DFT results

hexagonal InGaO₃ by PBE0 -> atomic volume 11.5 Å^3/atom [experiment: volume = 11.42 Å³/atom (diffraction)]
RbTbSe₂ in R3̄m, rhombohedral by r2SCAN0 -> atomic volume 30.7 Å^3/atom [experiment: volume = 30.37 Å³/atom (153 K, diffraction)]
C15 ScAl₂ in Fd3̄m, cubic by PET-OMat (a learned potential that was trained on PBE), at its own relaxed structure and not DFT's -> atomic volume 18.2 Å^3/atom
BiMnO3 in C2/c by BLYP -> atomic volume 13.5 Å^3/atom
potassium tetrasilicate in P6₃/m, hexagonal by r2SCAN -> atomic volume 12.0 Å^3/atom [experiment: volume = 12.00 Å³/atom (diffraction)]
K₃Ta₂AsSe₁₁ in Cc, monoclinic by PBE -> atomic volume 30.1 Å^3/atom [experiment: volume = 27.78 Å³/atom (diffraction)]
α-ZrSi in Pnma by r2SCAN+D3 -> atomic volume 17.4 Å^3/atom [experiment: volume = 17.41 Å³/atom (diffraction)]
CoSn-type RhPb by vdW-DF3-opt2 -> atomic volume 21.1 Å^3/atom [experiment: volume = 20.61 Å³/atom (diffraction)]